orthorhombic GeSe: calculated and measured properties

Formation energy: calculated: vdW-DF3-opt2 -0.246 eV/atom; rev-vdW-DF2 -0.247 eV/atom; SCAN -0.181 eV/atom; HSE06 -0.206 eV/atom; OFR2 -0.188 eV/atom; vdW-DF-cx -0.245 eV/atom; PBE -0.227 eV/atom; PBE0 -0.206 eV/atom; PET-OMATPES (a learned potential that was trained on r2SCAN), at its own relaxed structure and not DFT's -0.2 eV/atom; LDA -0.225 eV/atom; PBEsol -0.233 eV/atom; optB86b-vdW -0.246 eV/atom; r²SCAN -0.202 eV/atom; MS2 -0.174 eV/atom | experiment: -50.3 kJ/mol, or -0.26066 eV/atom (formation enthalpy, 298.15 K); -50.3 kJ/mol, or -0.261 eV/atom (formation enthalpy, 298.15 K, fluorine combustion calorimetry)
Cohesive energy: calculated: diffusion Monte Carlo, on the r2SCAN+rVV10 structure 3.4 eV/atom; r2SCAN+rVV10 3.59 eV/atom; r²SCAN 3.41 eV/atom; AFQMC, on the r2SCAN+rVV10 structure 3.5 eV/atom; PBE 3.4 eV/atom; RPA, on the r2SCAN+rVV10 structure 3.3 eV/atom | experiment: 642 kJ/mol, or 3.33 eV per atom (heats of formation)
Band gap: calculated: HSE03 1.01 eV; GW (G0W0 from PBE) 0.93 eV; QSGW, on the r2SCAN+rVV10 structure 1.73 eV; PBE0 2.03 eV; PBEsol 0.57 eV; HLE17, on the r2SCAN+rVV10 structure 1.42 eV; PBE 0.63 eV; HSE06 1.17 eV; GW (G0W0 from r2SCAN) 1.53 eV; GW (G0W0 from PBEsol) 0.86 eV; PBE+rVV10L 0.61 eV; mBJ 1.16 eV; GW (G0W0 from HSE06) 1.34 eV; LDA 0.56 eV | experiment: 1.0 eV (single crystal, optical absorption)
Density: calculated: vdW-DF-cx 5.61 g/cm³; HSE06+D3 5.42 g/cm³; r²SCAN 5.08 g/cm³; PBE 5.11 g/cm³; r2SCAN+D4 5.25 g/cm³; rev-vdW-DF2 5.336 g/cm³; vdW-DF3-opt2 5.41 g/cm³; rVV10 5.026 g/cm³; optB86b-vdW 5.41 g/cm³; HSEsol 5.6 g/cm³; r2SCAN+rVV10 5.32 g/cm³ | experiment: 5.6 g/cm³; 5.52 g/cm³ (orthorhombic); 5.529 g/cm³ (orthorhombic); 5.56 g/cm³ (orthorhombic)
Volume: calculated: r²SCAN 24.78 Å³/atom; HSE06+D3 23.24 Å³/atom; vdW-DF-cx 22.44 Å³/atom; PBE0 24.21 Å³/atom; revTPSS 22.57 Å³/atom; HSE06 24.02 Å³/atom; rVV10 25.04 Å³/atom; r2SCAN+rVV10 23.65 Å³/atom; MS2 22.66 Å³/atom; LDA 21.6 Å³/atom; PBEsol 22.03 Å³/atom; PBE 24.61 Å³/atom; optB86b-vdW 23.25 Å³/atom; r2SCANh 24.7 Å³/atom | experiment: 22.91 Å³/atom (diffraction); 22.57 Å³/atom (diffraction)
Bulk modulus: calculated: LDA 40.25 GPa; rev-vdW-DF2 28.95 GPa; r2SCAN+rVV10 29 GPa; r²SCAN 23 GPa; rVV10 28.4 GPa; r2SCAN+D4 26 GPa | experiment: 37.9 GPa